vdW-DF-cx gives AuZn$_2$ (space group I4/mmm, No. 139) (uniaxially strained by +2.25% along [110]) a volume per atom of 15.1 Å^3/atom. r²SCAN gives tetragonal BaTiO3 (space group P4mm) (+1% biaxial strain in the (100) plane, other dimensions held) (remark: without LO-TO splitting) a maximum zone-center phonon frequency (no LO-TO splitting) of 567 cm-1. Experimentally, unstrained BaTiO3 (P4mm) has a highest zone-centre phonon of 515 cm⁻¹ (single crystal, Raman). GGA-PBEsol gives KNaI$_2$ (space group R-3m, No. 166) an electron effective mass of 0.29 m₀. vdW-DF-C09 predicts that Mg$_3$Hf$_2$O$_7$ (space group Cmc2$_1$, No. 36) (+3% (001) biaxial strain) has an electron effective mass of 0.39 m₀. rigid-ion Morse (force field) predicts that TiSiO$_4$ (titanium orthosilicate) (space group Pmc2$_1$, No. 26) (remark: without LO-TO splitting) has a maximum zone-center phonon frequency (no LO-TO splitting) of 1065 cm-1. r²SCAN predicts that InGaPAs (space group R3m, No. 160) (uniaxially strained by -0.75% along [0001]) (remark: without LO-TO splitting) has a maximum zone-center phonon frequency (no LO-TO splitting) of 325 cm-1. WC gives LuScTa2O8 (space group I-4) (remark: doubtful: it includes the strain energy of another functional's geometry) an E$_{form}$ of -3.22 eV/atom. GGA-PBEsol gives MnPt$_2$Pd$_9$ (space group P-3m1, No. 164) (in the unit cell of MnPt$_2$Ni$_9$) (remark: doubtful) a density of electronic states g(E) within roughly 0.4 eV on either side of the Fermi level of 1.046 states/eV per atom and a spin polarisation in the vicinity of the Fermi level of 10.65 %. HSE06@PBE predicts that CsNbF$_6$ (cesium hexafluoroniobate(V)) (space group R-3, No. 148) (uniaxially strained by -1% along [0001]) has a computed band gap of 8.24 eV. TPSS predicts that BaCaTi$_2$O$_6$ (space group Amm2, No. 38) has an electron effective mass of 0.65 m₀. DFT-LDA predicts that Ba$_2$In$_2$O$_5$ (barium indium oxide) (space group I4/mmm, No. 139) (remark: doubtful: it includes the strain energy of another functional's geometry) has an E$_{form}$ of -2.27 eV/atom. GGA-PBEsol gives Ga$_2$O$_3$ (gallia) (space group C2/c, No. 15) a minimum optical phonon frequency ω$_{min}$ at the Γ point (imaginary modes negative) of 107.9 cm-1, a direction-averaged optical dielectric constant of 3.498 and a polarization-averaged long-wavelength refractive index of 1.870. As measured, Ga2O3 (β, C2/m) has an electronic permittivity of 3.57 and a refractive index of 1.95 (at 589 nm).